Calculated properties

LaZnSb2 in #129 by DFT (r2SCAN) -> enthalpy of formation -0.76 eV atom⁻¹
SrTaN2 in #129 by DFT (r2SCAN) -> net magnetization 0.00 μB per atom
γ-GeSe in P63mc by r2SCAN+D4 -> atomic volume 23.9 Å3/atom; vs measured: GeSe (Pnma): volume 22.91 Å³/atom (diffraction)
Ti3WRu4 in #229 by DFT (r2SCAN) -> enthalpy of formation -0.54 eV atom⁻¹